Calculated properties

Formula; Symmetry; Case; Theory; Remark; Result; measured
CLi6S; P-6m2, hexagonal; -; PBEsol; -; mean atomic volume 11.9 Å3/atom; -
FeGeSi; Ima2, orthorhombic; FM; r²SCAN; -; "electronic density of states near the Fermi level (within about 0.4 eV) 0.331 states/eV per atom; spin polarisation in the vicinity of the Fermi level -15.22 %; maximum local spin moment 1.440 μB"; -
SrTi2SnO6; P4/mmm; -; PBE; -; CBM effective mass 0.60 m_0; -
Al2Ba; Fd-3m, cubic; -; PBEsol; doubtful; electronic density of states near the Fermi level (within about 0.2 eV) 0.477 states/eV per atom; -
Ba3O9SrTa2; P-3m1, trigonal; -4.5% (0001) biaxial strain, out-of-plane dimension fixed; MACE-MPA-0 (machine-learned potential); -; "strain energy E_s 61.22 meV/atom; mean in-plane normal stress in the tension-positive convention -15.11 GPa"; -
Sn3SSe2; P-3m1; on the lattice of Pb3SSe2; PBEsol; -; "mean NN distance 3.004 Å; average Sn-site bond length (6 nearest neighbors) 3.018 Å"; -
IrCo2NiSi8; C2/m; -; PBEsol; -; heat of formation -0.56 eV per atom; -
O6Sr2TiZr; P4/mmm, tetragonal; pressurized to 3 GPa; PBEsol; -; volume change -1.660 %; -
Ba2LaO6Ta; Pmm2, orthorhombic; pressurized to 2 GPa; PBEsol; -; "longest La bond length in the first coordination shell 2.408 Å; volume change -3.140 %"; -
spinel CdIn2O4; Fd-3m, cubic; [110] axis strained uniaxially by +0.5%; PBE; -; mean atomic volume 14.5 Å3/atom; unstrained CdIn2O4 (Fd-3m): volume 13.75 Å³/atom (diffraction)
InN4Sc3; P-43m, cubic; (111) plane strained biaxially by +0.5%; PBE; doubtful; directionally averaged hole effective mass (harmonic mean) 3.583 m_0; -
PtSSe; -; sheet, strained +1.6% along both in-plane axes; MS2; doubtful; EA 4.12 eV; -
CsHgSbSe3; Cmc2_1, orthorhombic; (100) plane strained biaxially by +2%; LDA; -; mean atomic volume 30.6 Å3/atom; -
K2NbO6Ta; Pm, monoclinic; [001] axis strained uniaxially by +3%; PBEsol; -; mean atomic volume 12.9 Å3/atom; -
MoReS3Se; -; sheet, +0.75% uniaxial strain along a shortest lattice vector; r²SCAN; doubtful; workfunction 4.72 eV; -
LaO3V; Pm-3m, cubic; -; MS2; -; "electronic density of states near the Fermi level (within about 0.2 eV) 0.562 states/eV per atom; spin polarisation in the vicinity of the Fermi level 99.86 %; maximum local spin moment 1.712 μB"; LaO3V (phase not stated): ordered moment 1.3 μB (for V, C-type antiferromagnetic phase, approximate)
F8KRbV2; Pmmn, orthorhombic; -; r²SCAN; -; maximum local spin moment 1.850 μB; -
CdMgO6Zn4; Cm, monoclinic; -; MACE-MPA-0 (machine-learned potential); -; "Voigt–Reuss–Hill shear modulus 34.80 GPa; Hill-averaged Young's modulus 94.88 GPa"; -
ClH; I4mm, tetragonal; pressurized to 3 GPa; GW (G0W0 from LDA); -; calculated band gap 7.79 eV; -
wurtzite SiGe; P63mc; -2% uniaxial strain along [1-100]; PBE; without LO-TO splitting; maximum zone-center phonon frequency (no LO-TO splitting) 404 cm⁻¹; Si0.5Ge0.5 (diamond-type random alloy, Fd-3m): highest zone-centre phonon 490 cm⁻¹ (film, 300 K, Raman scattering)
Ni3O4Zn; Pm-3n, cubic; -; SevenNet-0 (machine-learned potential); -; "c11 187.1 GPa; c12 60.19 GPa; c44 -7.22 GPa"; -
F6Rb2Sn; P-3m1, trigonal; keeping the Cs2SnF6 lattice; PBEsol; -; "mean NN distance 2.244 Å; average Rb-site bond length (12 nearest neighbors) 3.174 Å"; -
AlGeZn; P4mm, tetragonal; -; LDA; -; "electronic density of states near the Fermi level (within about 0.2 eV) 0.382 states/eV per atom; Fermi velocity averaged over the Fermi surface 11.23 10⁵ m/s"; -
cubic AlLaO3; Pm-3m, cubic; (111) plane strained biaxially by +2%; PBEsol; -; "strain energy E_s 12.06 meV/atom; mean in-plane normal stress in the tension-positive convention 8.688 GPa"; -
Au5Ba; P6/mmm, hexagonal; -; LDA; -; density of states at the Fermi energy 0.442 states/eV per atom; -
Co3Ni2Si10; Immm, orthorhombic; -; SevenNet-l3i5 (machine-learned potential); -; "Voigt–Reuss–Hill shear modulus 34.65 GPa; Hill-averaged Young's modulus 97.57 GPa; ν_H 0.408; polycrystalline longitudinal sound velocity 6.737 km/s; polycrystalline transverse sound velocity 2.655 km/s; elastic-constant Debye temperature T_D 381.4 K"; -
PdCoGeSi; Pm; -; SevenNet-0 (machine-learned potential); -; "Voigt–Reuss–Hill shear modulus 44.38 GPa; Hill-averaged Young's modulus 122.1 GPa"; -
AsGa3P2; P3m1, trigonal; pressurized to 6 GPa; PBE+D3(BJ)+SOC; -; calculated minimum vertical band gap 1.494 eV; -
BGaSb2; P3m1, trigonal; -; WC; -; calculated band gap 0.00 eV; -
ClFRb2; P4/mmm, tetragonal; -; PET-MAD-S 1.6 (machine-learned potential); -; mean atomic volume 30.5 Å3/atom; -
MgO2Zn; P-4m2, tetragonal; -; PBEsol0; -; calculated band gap 4.42 eV; Mg0.5Zn0.5O (alloy): band gap 4.5 eV (film, metastable solid solution)
Mg2SnGeO6; R3; -; rigid-ion Morse (force field); -; "c44 57.78 GPa; ν_H 0.294; polycrystalline longitudinal sound velocity 7.188 km/s; polycrystalline transverse sound velocity 3.885 km/s; elastic-constant Debye temperature T_D 586.5 K"; -